Ti₂PtAuIn₂ in P6̄m2 by HSE (remark: without LO-TO splitting) => highest optical phonon frequency at Γ 260 cm-1
Y₂Co₂Cu in Immm, on the lattice of Y2Ir2Cu by HSE (remark: doubtful; without LO-TO splitting) => highest optical phonon frequency at Γ 231 cm-1
BeCd2ZnSe4 in R3m, on the lattice of BeCd2ZnS4 by r²SCAN (remark: without LO-TO splitting) => highest optical phonon frequency at Γ 599 cm-1
V₇Cr in I4/mmm, +3% biaxial strain in the (001) plane, other dimensions held by HSE (remark: without LO-TO splitting) => highest optical phonon frequency at Γ 259 cm-1
PS in C2/c, at 3 GPa by r2SCAN+D3(BJ) (remark: without LO-TO splitting) => highest optical phonon frequency at Γ 479 cm-1
zinc-blende indium phosphide in F4̄3m, +5.4% shear strain between [001] and [110] by vdW-DF-cx (remark: without LO-TO splitting) => highest optical phonon frequency at Γ 301 cm-1 [experiment: unstrained InP (zincblende, F-43m): highest zone-centre phonon 308.2 cm⁻¹ (4.2 K, quoted from earlier work)]
Ti₃Ru in Fm3̄m by MACE-MPA-0 (machine-learned potential) (remark: without LO-TO splitting) => highest optical phonon frequency at Γ 203 cm-1
Lu2Ti2O7 in C2/m, +3% uniaxial strain along [001] by HSE (remark: without LO-TO splitting) => highest optical phonon frequency at Γ 858 cm-1
Ga5PBi3Sb in Imm2 by r²SCAN (remark: without LO-TO splitting) => highest optical phonon frequency at Γ 298 cm-1
NaHSe in P21/m by HSE (remark: without LO-TO splitting) => highest optical phonon frequency at Γ 2365 cm-1
carbon ditelluride (CTe₂) in Ibam by optB88-vdW (remark: without LO-TO splitting) => highest optical phonon frequency at Γ 1015 cm-1
BiInSb₂S₆ in R3m by rVV10 (remark: without LO-TO splitting) => highest optical phonon frequency at Γ 267 cm-1